Benchmark for α-BeO

### Grüneisen parameter at 300 K
| source | value | notes |
|---|---|---|
| r2SCAN, quasi-harmonic to first order | 1 | calculated |
| PET-OMAD-S (machine-learned potential) | 0.995 | calculated |
| PBEsol, quasi-harmonic to first order | 0.97 | calculated |
| GGA-PBE | 0.983 | calculated |
| GGA-PBEsol | 0.91 | calculated |
| r²SCAN | 0.977 | calculated |
| lab | 1.27 | - |
| lab | 1.19 | 298 K |

### Debye temperature
| source | value | notes |
|---|---|---|
| r²SCAN | 1276 K | calculated |
| PBE0 | 1283 K | calculated |
| r2SCAN+D3 | 1290 K | calculated |
| GGA-PBEsol | 1237 K | calculated |
| MS2 | 1277 K | calculated |
| AM05 | 1234 K | calculated |
| B3LYP | 1292 K | calculated |
| DFT-LDA | 1264 K | calculated |
| BEEF-vdW | 1257 K | calculated |
| GGA-PBE | 1237 K | calculated |
| r2SCAN+D4 | 1291 K | calculated |
| r2SCAN+rVV10, from the elastic constants | 1284 K | calculated |
| HSE | 1283 K | calculated |
| SCAN | 1284 K | calculated |
| lab | 1173 K | approximate |
| lab | 1260 K | hexagonal |

### Bulk modulus
| source | value | notes |
|---|---|---|
| PET-OMat, Reuss's bound at 300 K, on a structure that the potential relaxed and DFT didn't | 195 GPa | calculated |
| optB88-vdW | 215 GPa | calculated |
| HSE | 228 GPa | calculated |
| MS2 | 225 GPa | calculated |
| BLYP | 204 GPa | calculated |
| revTPSS | 213 GPa | calculated |
| DFT-LDA | 232 GPa | calculated |
| r2SCAN+D3 | 230 GPa | calculated |
| PBE0 | 228 GPa | calculated |
| GGA-PBE | 209 GPa | calculated |
| GGA-PBEsol | 217.2 GPa | calculated |
| PBEsol, Reuss's bound at 300 K, on the crystal relaxed again in that | 207 GPa | calculated |
| SevenNet-0 (machine-learned potential) | 207.6 GPa | calculated |
| SCAN | 228 GPa | calculated |
| lab | 224.4 GPa | - |
| lab | 220.1 GPa | wurtzite |
| lab | 212 GPa | wurtzite, isothermal |